HSE12 gives Ga on the Cd site (GaCd) in Cs2CdS2 (Ibam, no. 72) (on 1 of 6 sublattice sites) a calculated width of the largest electronic gap close to EF of 2.567 eV, a calculated electronic gap between occupied and empty levels of 0.715 eV, a net μ_spin per cell of 1 μ_B and a maximum atom-resolved spin moment of 0.240 μ_B.
HSE06 gives K2TeI4 (I4/mmm, no. 139) a calculated width of the largest electronic gap close to EF of 2.316 eV and a calculated electronic gap between occupied and empty levels of 2.316 eV.
HSE06 gives P on the N site (PN) in a sheet of HfNAt (on 1 of 8 sublattice sites) a calculated width of the largest electronic gap close to EF of 1.743 eV and a calculated electronic gap between occupied and empty levels of 1.743 eV.
GGA-PBEsol gives a neutral Mg vacancy (VMg) (site 2 of 2) in Mg3Hf2TiN6 (C2/m, no. 12) (cell size N_atoms = 36) a calculated width of the largest electronic gap close to EF of 0.918 eV and a calculated electronic gap between occupied and empty levels of 0.000 eV.
r²SCAN+D3(BJ)-ATM gives a neutral Se vacancy in Cd3Zn3S4Se2 (P-4m2) (24-atom cell) a calculated width of the largest electronic gap close to EF of 1.528 eV and a calculated electronic gap between occupied and empty levels of 1.528 eV.
sX-LDA predicts that As on the Sn site (AsSn) in kesterite-type Cu2ZnSnSe4 (on 1 of 5 sublattice sites) has a calculated width of the largest electronic gap close to EF of 0.276 eV, a calculated electronic gap between occupied and empty levels of 0.170 eV, a net μ_spin per cell of 1 μ_B and a maximum atom-resolved spin moment of 0.142 μ_B. As measured, undoped Cu2ZnSnSe4 (I-4) has a band gap of 1.04 eV.
HSE06 gives Ta on the vanadium site (Ta_V) in ScVO4 (Cmcm, no. 63) (on 1 of 6 sublattice sites) a calculated width of the largest electronic gap close to EF of 4.812 eV and a calculated electronic gap between occupied and empty levels of 4.812 eV. Experiment gives undoped ScVO4 (I41/amd) an optical gap of 3.49 eV (77 K, lowest band of the luminescence excitation spectrum).
HSE06 predicts that Cl on the Br site (ClBr) in Fr2LuAgBr6 (I4/mmm, no. 139) (on 1 of 18 sublattice sites) has a calculated width of the largest electronic gap close to EF of 4.287 eV and a calculated electronic gap between occupied and empty levels of 4.287 eV.
DD-PBE0 predicts that SrGa2S2Se2 (Cccm) has a calculated width of the largest electronic gap close to EF of 3.505 eV and a calculated electronic gap between occupied and empty levels of 3.505 eV.
PBE0 predicts that Te substituting for V in wolframite-type InVO4 (P2/c) (1 in 4) (remark: doubtful) has a calculated width of the largest electronic gap close to EF of 2.883 eV.
TASK gives Bi substituting for Sn in Ba3HfSn2O9 (P-3m1) (25% Bi) a calculated width of the largest electronic gap close to EF of 2.047 eV and a calculated electronic gap between occupied and empty levels of 0.000 eV.
HSE06 predicts that Hg on the Cd site (HgCd) in α-CdP2 (on 1 of 8 sublattice sites) has a calculated width of the largest electronic gap close to EF of 2.076 eV and a calculated electronic gap between occupied and empty levels of 2.076 eV. Experimentally, undoped CdP2 (P43212) has a band gap of 2.02 eV (single crystal, 293 K).